Calculated properties

DFT-PBE run on Hf3SiO8 (P2/m) finished: average volume per atom = 11.6 Å3/atom
DFT-PBE run on TmFe4Zn8 (Fmm2) finished: average volume per atom = 14.7 Å3/atom
DFT (LDA) run on SnGe (P3m1) finished: average volume per atom = 27.8 Å3/atom
DFT-PBEsol run on Pb2HgGa2O6 (R-3m) finished: average volume per atom = 16.8 Å3/atom
DFT-r2SCAN run on cubic K2SnCl6 (Fm-3m), +1% uniaxial strain parallel to [111] finished: average volume per atom = 27.9 Å3/atom; vs lab value: unstrained K2SnCl6 (Fm-3m): volume 27.45 Å³/atom (diffraction)
revTPSS run on SnGe5 (I-4m2) finished: average volume per atom = 25.1 Å3/atom
rev-vdW-DF2 run on ScGe2InTe5 (P3m1) finished: average volume per atom = 29.0 Å3/atom
DFT-PBE run on CaCuTiO4 (I4mm) finished: average volume per atom = 11.2 Å3/atom
DFT-PBEsol run on Zr2TlC (P63/mmc) finished: average volume per atom = 18.0 Å3/atom
SevenNet-0 (machine-learned potential) run on simple cubic Ge finished: average volume per atom = 19.5 Å3/atom; vs lab value: Ge (Fd-3m): volume 22.63 Å³/atom (298 K, diffraction)
r²SCAN+D3(BJ) run on ilmenite-type LiNbO3 (R-3), -2.4% biaxial strain in the (0001) plane finished: average volume per atom = 10.5 Å3/atom; vs lab value: unstrained LiNbO3 (R-3): volume 11.26 Å³/atom (diffraction)
PET-MAD-S 1.6 (machine-learned potential) run on W3MoO12 (Pmm2), +0.8% (001) biaxial strain finished: average volume per atom = 14.1 Å3/atom
PET-MAD-S 1.6 (machine-learned potential) run on In3GaPSb3 (Pmm2), +2.4% uniaxial strain along [001] finished: average volume per atom = 31.1 Å3/atom
GFN1-xTB (tight binding) run on SnMo3S8 (P-6m2) (remark: doubtful: it relaxed to a cell whose proportions differ from the given one's by over 8%) finished: average volume per atom = 17.5 Å3/atom
DFT-PBE run on SrCaO2 (R-3m) finished: average volume per atom = 16.1 Å3/atom
DFT-PBE run on MoIrO6 (P4/mmm) finished: average volume per atom = 13.7 Å3/atom
PET-OMat-S (machine-learned potential) run on FeTeSe (Pmn21) finished: average volume per atom = 18.9 Å3/atom
DFT-PBE run on TaNbN2 (P-3m1) finished: average volume per atom = 10.7 Å3/atom
DFT-PBEsol run on CuAu-I ordered InGaAs2 (P-4m2), at 1.5 GPa finished: average volume per atom = 24.8 Å3/atom
DFT-PBEsol run on Ti5Al2C3 MAX phase, -0.5% (10-10) biaxial strain finished: average volume per atom = 12.8 Å3/atom
PET-MAD-S 1.6 (machine-learned potential) run on Li2TaNbS6 (R3), -1% (0001) biaxial strain finished: average volume per atom = 18.9 Å3/atom
DFT (LDA) run on MoAg (Pm-3m) finished: average volume per atom = 15.7 Å3/atom
DFT-r2SCAN run on Hf2Ni3Si4 (Cmce), +1% biaxial strain in the (001) plane finished: average volume per atom = 13.4 Å3/atom
DFT-PBEsol run on HfSiC2 (P63mc) finished: average volume per atom = 13.0 Å3/atom
DFT (LDA) run on Sc2YN3 (Immm) finished: average volume per atom = 11.9 Å3/atom
DFT-r2SCAN run on BaSrHfSnO6 (F-43m) finished: average volume per atom = 14.0 Å3/atom
PBE+D3 run on NaBi2 (Fd-3m) finished: average volume per atom = 34.6 Å3/atom
PET-OMat-S (machine-learned potential) run on RhAl3 (Pm-3m), +1% uniaxial strain parallel to [111] finished: average volume per atom = 14.6 Å3/atom
PET-OMat-S (machine-learned potential) run on Cr3SnP (P-421m) finished: average volume per atom = 15.6 Å3/atom
SevenNet-l3i5 (machine-learned potential) run on PdN2 (I41/amd) finished: average volume per atom = 13.3 Å3/atom
DFT-r2SCAN run on eta-Hf3N2 (R-3m) finished: average volume per atom = 13.7 Å3/atom
DFT-PBE run on HfO2 (P42/nmc) finished: average volume per atom = 11.2 Å3/atom; vs lab value: HfO2 (P21/c): volume 11.53 Å³/atom (diffraction)